crystal & space group & experimental value & functional & volume [Å³/atom] \\
\hline
Bi$_4$NbO$_8$Br & Pbcn, #60 & - & r2SCAN & 16.2 \\
ZrPd$_8$Cu$_2$ & C2/m, #12 & - & r2SCAN & 14.8 \\
HfNiAl$_4$ & Cmcm, #63 & - & r2SCAN & 15.6 \\
BaRh$_2$Sn$_2$ & P4/nmm, #129 & - & r2SCAN & 23.3 \\
LaScNiP$_2$ & P6$_3$mc, #186 & - & r2SCAN & 19.0 \\
Rb$_2$Cu$_2$Cl$_5$ & Ima2, #46 & - & r2SCAN+rVV10 & 25.9 \\
NiCr$_5$S$_8$ & P$\bar{1}$, #2 & - & r2SCAN & 16.7 \\
CaV$_2$B$_6$ & Immm, #71 & - & r2SCAN & 9.7 \\
LaAgAs$_2$ & Fmm2, #42 & - & r2SCAN & 22.8 \\
TiTaSi2As2 & P4mm & - & r2SCAN & 15.9 \\
Mg$_5$MnRh$_6$ & Cmmm, #65 & - & r2SCAN & 14.5 \\
Ba3BiN2 & Cmcm & - & r2SCAN+rVV10 & 30.5 \\
Rb3CeSc2S6 & C2/m & - & r2SCAN+rVV10 & 25.9 \\
RbCdSbI$_6$ & P312, #149 & - & r2SCAN+rVV10 & 44.6 \\
KGaCl4 & Pnma & KGaCl4 (P21/c): volume = 29.23 Å³/atom (297 K, diffraction) & r2SCAN+rVV10 & 28.3 \\
CaAgAu4 & F-43m & - & r2SCAN & 19.8 \\